Simulation summary

C8P2O5 in No. 155 | r2SCAN+rVV10 | mass density 1.91 g/cm3 | ΔE vs. competing phases 95 meV/atom | E_coh per atom 6.45 eV per atom | D(EF) 0.02 per eV per atom
β-cobalt(II) pyroarsenate in No. 12 | DFT (r2SCAN) | net magnetization 0.00 μ_B/atom
Ba2SmWO6 in No. 225 | DFT-PBE | mass density 7.47 g/cm3 | ΔE vs. competing phases 29 meV/atom | D(EF) 0.28 per eV per atom
ScTiWReC4 in No. 156 | DFT (r2SCAN) | net magnetization 0.00 μ_B/atom
CsCl-type iron monosilicide | the RPA on formation and cohesion (on PBEsol's orbitals) | RPA-calculated E_form -0.28 eV per atom | cohesive energy E_coh from ACFDT-RPA 4.50 eV per atom [lab value: FeSi (P213): formation enthalpy -78.5 kJ/mol (298 K)]
Pd2PtS6 in No. 14 | r2SCAN+rVV10 | net magnetization 0.00 μ_B/atom
Cu3InI6 in P-31m | hybrid DFT (HSE06) | calculated direct gap Eg^dir 0.42 eV
BaSrTiTcO6 in No. 216 | DFT (r2SCAN) | mass density 6.16 g/cm3 | E_coh per atom 6.10 eV per atom
TiWP2 in No. 187 | DFT-PBE | mass density 8.19 g/cm3 | E_coh per atom 5.99 eV per atom | D(EF) 0.17 per eV per atom
dipotassium dicarbonate (K2C2O5) in No. 5 | DFT (r2SCAN) | net magnetization 0.00 μ_B/atom
RhPd8Pb in Amm2 | DFT-PBE | highest magnetic moment on any atom 0.60 μB | saturation magnetic polarisation Js 0.00 T | abs(P(EF)) 0.0 % | magnetic energy difference ΔE = E_other − EFM (lowest-energy other order) -0.9 meV per magnetic atom
RbPdCrF6 in F-43m, element: Pd | r2SCAN+U (U by linear response) | band-gap energy from the r²SCAN meta-GGA corrected only by its own linear-response Hubbard U 4.83 eV
vacancy-ordered double perovskite Cs2TeBr6 in Fm-3m | HSE06, on r2SCAN's cells | HSE06 bandgap pressure coefficient dE_g/dP -198.0 meV per GPa
strontium selenogallate (SrGa2Se4) in No. 97 | DD-r2SCANH with spin-orbit coupling | calculated energy gap 3.10 eV
beta-zirconium chloronitride | r2SCAN+D3 | formation enthalpy -2.17 eV per atom
caesium manganese bromide (CsMnBr3) in No. 194 | r2SCAN+U | highest magnetic moment on any atom 4.56 μB | saturation magnetic polarisation Js 0.00 T | magnetic energy difference ΔE = E_other − EFM (lowest-energy other order) -20 meV per magnetic atom [lab value: ordered moment 3.3 μB (for Mn, extrapolated to 0 K, by neutron scattering)]